Calculated properties

Crystal & Symmetry & Case & Method & Remark & Result & experiment \\
\hline
tetragonal Ni2TlSe2 & I4/mmm & - & SevenNet-l3i5 (machine-learned potential) & - & average volume per atom 20 A^3/atom & volume = 20.04 Å³/atom (diffraction) \\
monoclinic ordered Cd0.25Zn0.75Te & Pm & - & Stillinger-Weber (force field) & - & average volume per atom 30 A^3/atom & - \\
monoclinic Pb2Ge2Se3Te3 & Cm & - & PET-OMat-S (machine-learned potential) & - & average volume per atom 29 A^3/atom & - \\
rhombohedral CaCu2ZrSn2 & R3m & fixed CaAu2ZrSn2 cell & PBE & - & average nearest-neighbor distance ⟨dNN⟩ 2.754 angstrom; Cu-site bond length averaged over the 8 nearest neighbours 2.882 angstrom & - \\
spinel CdGa2O4 & - & +2% [110] uniaxial strain, lateral dimensions fixed & PBE & - & strain energy per atom 2.749 meV atom⁻¹; axial stress under uniaxial loading (tensile positive) 4.898 GPa & - \\
tetragonal ordered Hf0.5Zr0.5O2 & P-4m2 & (001)-plane biaxial strain: -1.2% & PBE & - & lattice constant a 3.568 angstrom; unit cell dimension c 5.290 angstrom; crystallographic density Dx 8.227 g/cc; average nearest-neighbor distance ⟨dNN⟩ 2.064 angstrom; shortest center-to-vertex distance in the Zr coordination polyhedron 2.067 angstrom; longest Zr–neighbour distance in the first coordination sphere 2.067 angstrom & - \\
CaHI & - & sheet, on the lattice of CaHBr & PBE & - & directional harmonic mean hole mass ⟨1/mh*⟩⁻¹ 0.503 m_0 & - \\
orthorhombic MnMoO4 & Cmmm & (010)-plane biaxial strain: -0.5% & PET-OMat-S (machine-learned potential) & - & strain energy per atom 8.655 meV atom⁻¹; ⟨σ∥⟩ (tension positive) -1.879 GPa & - \\
HfS2 & P42/nmc & - & PBE & without LO-TO splitting & top zone-centre optical mode 381 cm-1 & HfS2 (1T, P-3m1): highest zone-centre phonon = 337.4 cm⁻¹ (single crystal, 300 K, Raman scattering) \\
tetragonal Y2O2Se & I4/mmm & - & PBEsol & - & average volume per atom 17 A^3/atom & - \\
NiCu3 & Cmmm & at 4.5 GPa & AM05 & - & average volume per atom 11 A^3/atom & - \\
tetragonal Pb3ZrTi2O9 & P4/mmm & - & SevenNet-0 (machine-learned potential) & - & enthalpy of formation -2.3 eV/atom & - \\